## tetragonal TiCrN2 in P4/mmm, No. 123
PBE results
N(E) within ~0.2 eV of E_F: 0.352 states/eV per atom
mean carrier speed at the Fermi energy: 5.340 10⁵ m/s
spin polarization ratio near the Fermi energy: -7.64 %
max. atomic spin moment m_s: 2.072 Bohr magnetons

## orthorhombic AuZn2Sn2 in Ccc2, No. 37, under uniaxial strain of +1.5% in the [010] direction
PBE results
N(E) within ~0.2 eV of E_F: 0.390 states/eV per atom
applied uniaxial stress (σ > 0 for tension): 0.697 GPa

## hexagonal Co2PBr in P-6m2, No. 187, under biaxial strain of -1.5% in the (0001) plane, other dimensions fixed
PBEsol results
remark: doubtful
N(E) within ~0.2 eV of E_F: 0.448 states/eV per atom

## monoclinic MnNiSb2S6 in C2, No. 5
r²SCAN+rVV10 results
remark: doubtful: it includes the strain energy of another functional's geometry
formation energy: -0.34 eV atom⁻¹

## hexagonal Mn2SbPb in P-6m2, No. 187
PBE results
N(E) within ~0.2 eV of E_F: 0.525 states/eV per atom
mean carrier speed at the Fermi energy: 5.026 10⁵ m/s
spin polarization ratio near the Fermi energy: -10.76 %
max. atomic spin moment m_s: 3.385 Bohr magnetons

## Ti2TaNbO8 in C2/m
PBE results
formation energy: -2.84 eV atom⁻¹

## vanadium disulfide (VS2), atomically thin sheet, +1.5% in-plane uniaxial strain perpendicular to the shortest lattice vector
PBEsol results
N(E) within ~0.2 eV of E_F: 0.774 states/eV per atom
energy relative to the unstrained structure: 2.023 meV atom⁻¹
2D uniaxial stress σ (positive in tension): 1.435 N/m

## monoclinic SnSiO4 in C2, No. 5, -2.4% biaxial strain parallel to (010)
mBJ results
electron band mass: 0.90 m_e

## monoclinic TiSnO4 in P2_1, No. 4
r2SCAN results
remark: doubtful: it includes the strain energy of another functional's geometry
formation energy: -2.29 eV atom⁻¹

## Ge3Se2Te in Immm
PBEsol results
cell volume per atom: 22.9 Å^3/atom

## zinc-blende SiGe, -1% biaxial strain parallel to (001)
GW (G0W0 from LDA) results
theoretical minimum direct band gap: 2.339 eV

## La2Au4AgAl in R-3m
optB86b-vdW results
theoretical energy gap: 0.00 eV

## rutile tin dioxide in P4_2/mnm, No. 136, +1.5% biaxial strain parallel to (001)
RPBE results
remark: without LO-TO splitting
highest Γ-point phonon frequency: 677 cm⁻¹
measured: unstrained SnO2 (P42/mnm): highest zone-centre phonon 781 cm⁻¹ (Raman)

## baddeleyite-type titanium dioxide, -0.5% biaxial strain parallel to (010)
HSE03 results
theoretical minimum direct band gap: 3.450 eV
measured: unstrained TiO2 (anatase, I41/amd): smallest direct gap 3.5 eV

## Rb2NiF6 in Fm-3m
PBEsol results
cell volume per atom: 16.4 Å^3/atom
measured: volume 16.83 Å³/atom (diffraction)

## BaSrSnTiO6 in Pmmm
PBE0 results
theoretical minimum direct band gap: 5.157 eV